Ge₂SbAlS₅ in No. 156; LDA; volume: 19.3 Å³ per atom
ZrPtSe4 in P-3m1, +0.8% biaxial strain in the (0001) plane; PBE+D3(BJ); strain normal to the (0001) plane: -0.566 %
Ta₃C₂Si in No. 164; AM05; density of states within about 0.2 eV of the Fermi level: 0.450 states/eV per atom
BaSrZr₂O₆ in No. 25; PBE; lattice constant a: 4.197 Å; lattice constant b: 8.390 Å; lattice constant c: 4.215 Å; density: 5.631 g/cm³; mean distance to the nearest neighbour: 2.231 Å; shortest distance from Zr to another atom: 2.058 Å
GeI₄ in No. 215; LDA; volume: 39.9 Å³ per atom; vs measured: GeI4 (Pa-3): volume = 42.02 Å³/atom (diffraction)
Rb2InMnP2 in Cmce; PBE; largest spin moment on one atom: 3.620 μB
CsKMgTe₂ in No. 115; PBEsol+SOC; electron effective mass: 0.24 electron masses
LaLuAl2O6 in P4/mmm, at 1.5 GPa; rSCAN; calculated smallest direct gap: 4.193 eV
AgZn₂InSe₄ in No. 6, biaxially strained by -3.6% in the (001) plane; LDA; energy relative to the unstrained cell: 18.72 meV/atom; mean in-plane stress, positive in tension: -3.354 GPa
ordered Mg₀.₄Zn₀.₆O in No. 44; PBE+D3(BJ) (remark: doubtful: it includes the strain energy of another functional's geometry); formation energy: -1.98 eV per atom
Ga₂AlP₃ in No. 156, applied [112̄0]–[11̄00] shear of +3.6%; PET-OMAD-S (machine-learned potential); energy relative to the unstrained cell: 4.008 meV/atom; shear stress: 1.749 GPa
TiMo in No. 221; EAM (force field); shear modulus (Hill average): 85.55 GPa; Young's modulus (Hill average): 221.2 GPa; elastic constant C11: 265.4 GPa; elastic constant C12: 134.1 GPa; elastic constant C44: 102.1 GPa; Poisson's ratio (Hill average): 0.293
CdMgSSe in P3m1, +1.5% uniaxial strain along [1-100], other dimensions held; r2SCAN; electron effective mass: 0.18 electron masses
Ba₃VF₁₀ in No. 63; PBE+U; formation energy: -3.78 eV per atom
CrNb3C2N2 in P-6m2; PBE (remark: not the ground state); lowest optical phonon at the zone centre (negative if imaginary): 74.49 cm⁻¹
FeCo2Ni in P4/mmm; optB88-vdW; formation energy: -0.03 eV per atom
Sr2CuO2Br in R-3m; r²SCANh; calculated smallest direct gap: 3.830 eV
Pt; PBE; elastic constant C44: 65.51 GPa; Poisson's ratio (Hill average): 0.396; longitudinal speed of sound in a polycrystal: 3.954 km/s; transverse speed of sound in a polycrystal: 1.639 km/s; elastic Debye temperature: 220.9 K; vs measured: C44 = 76.5 GPa (single crystal, 300 K), Poisson's ratio = 0.39 (fcc, 293 K), longitudinal speed of sound = 4.08 km/s (ultrasonic), transverse speed of sound = 1730 m/s (293 K), Debye temperature = 225 K (fcc, 298 K)
Zn₂Mn₂SeTe₃ in No. 156; PBE; calculated band gap: 0.00 eV
GaAlN2 in P4/mmm; PBEsol; volume: 8.9 Å³ per atom
Ca₂MgZnN₂I₂ in No. 35; PBEsol; volume: 24.2 Å³ per atom
ordered PtGe₀.₁₂₅Si₀.₈₇₅ in No. 6; MACE-MPA-0 (machine-learned potential); formation energy: -0.66 eV per atom
4H-SiC; PBEsol+D3(BJ); volume: 10.2 Å³ per atom; vs measured: SiC (R3m): volume = 10.33 Å³/atom (diffraction)
Pb₂Hf₂N₃F₃ in No. 47; PBE; longest distance from Hf to its first shell of neighbours: 2.320 Å